DFT results

| Crystal | Space group | Case | Functional | Remark | Valence band maximum below the vacuum level [eV] | experiment |
|---|---|---|---|---|---|---|
| C | Fd-3m | (111) surface, 16.5 Å film, hydrogen-capped | PBE | - | 3.46 | - |
| AlN | F-43m | (110) surface, 6.2 Å film | HSE06 | - | 6.62 | AlN (P63mc): ionisation energy = 9.5 eV (air-exposed epitaxial film, unchanged after sputter and anneal, synchrotron ARUPS) |
| Li4NH | I41/a | (110) surface, 8.5 Å film | HSE06@PBE | - | 4.26 | - |
| orthorhombic tridymite (silicon dioxide) | C222_1 | (110) surface, thickness t = 13.1 Å | PBE | - | 6.56 | SiO2 (amorphous): ionisation energy = 9.4 eV |
| WMoTe4 | Cm | ultrathin sheet, 3L | PBE+D3(BJ) | doubtful | 4.68 | - |
| Janus SnSSe | - | ultrathin sheet, 3L | r2SCAN+rVV10 | doubtful | 6.71 | - |
| WSe2 | - | sheet | PBEsol | - | 5.13 | - |
| HfSn3Se6S2 | - | ultrathin sheet | HSE06@PBE | - | 6.57 | - |
| orthorhombic germanium monoselenide | - | ultrathin sheet, 3L | LDA | - | 4.45 | GeSe (orthorhombic layered, Pnma): ionisation energy = 5.48 eV (XPS) |
| AlBN2 | Pmc21 | (010) surface, 15.0 Å film | HSE06@PBE | - | 6.13 | - |
| zinc-blende InP | F-43m | (110) surface, 6.3 Å film | HSE06@PBE | - | 5.62 | ionisation energy = 5.69 eV (zincblende, (110) face, 300 K, photoemission) |
| Hf2TiSnS8 | P2/m | ultrathin sheet, 2L | revPBE | - | 6.25 | - |
| CsPbBr3 | I4/mcm | (100) surface, 12.5 Å film | PBE | - | 5.94 | CsPbBr3 (Pnma): ionisation energy = 5.8 eV (film) |
| BiSbSTe2 | - | ultrathin sheet | HSE06 | - | 5.40 | - |
| cubic K2SiF6 | Fm-3m | (110) surface, 8.6 Å film | PBE | - | 8.23 | - |
| ε-gallium(II) selenide | - | ultrathin sheet, 1 ML | HSE06@PBE | - | 6.28 | GaSe (P-6m2): ionisation energy = 5.4 eV (ultraviolet photoemission in ultrahigh vacuum) |